Computed values

Lu7Na2K3O13 (Pmn21, no. 31), compare: mixture
functional: PBEsol
PBEsol band gap: 3.57 eV

LiAl(SO4)2 (P-4), compare: mixture
functional: PBEsol
PBEsol band gap: 5.83 eV

beta-Bi2Pd, compare: structure
functional: PBEsol
PBEsol band gap: 0.00 eV
lab value: band gap 0 eV (a metal, no gap)

PtBaRa2Po2 (P-3m1, no. 164), compare: mixture
functional: PBEsol
PBEsol band gap: 0.99 eV